DFT results

[r²SCAN] Co2B (dicobalt boride) (I4/mcm), Au substituting for Co, 1 out of 16 (remark: doubtful): substitutional energy = 2.35 eV
[HSE06] Sc2Pd8Te (P4/mmm): density of states within about 0.4 eV of the Fermi energy = 0.224 states/eV per atom
[OFR2] MnCo2Ge (Fm-3m): density of states within about 0.4 eV of the Fermi energy = 0.353 states/eV per atom, spin polarization P close to the Fermi level = 84.37 %, largest local magnetic moment (spin contribution) = 3.091 μB [experiment: ordered moment = 3.25 μB (for Mn, XMCD)]
[AM05] chalcopyrite ZnSnP2 (I-42d), W substituting for Sn, 1 in 8 (remark: doubtful: it includes the strain energy of another functional's geometry): substitutional energy = 2.15 eV
[r2SCAN+SOC] NbAu2 (P6/mmm), Ga substituting for Nb, 1 out of 9 (remark: doubtful): substitutional energy = 1.24 eV
[PBEsol] LuTeH(11-20) surface (P-6m2), d_slab = 9.6 Å: IP = 4.66 eV
[SevenNet-l3i5 (machine-learned potential)] BaMnP2Se8 (P-3) (remark: without LO-TO splitting): highest-frequency Γ mode without LO–TO splitting = 401 cm-1
[r²SCAN] Cd3Zn2Te4Se (Cm): heat of formation = -0.59 eV atom⁻¹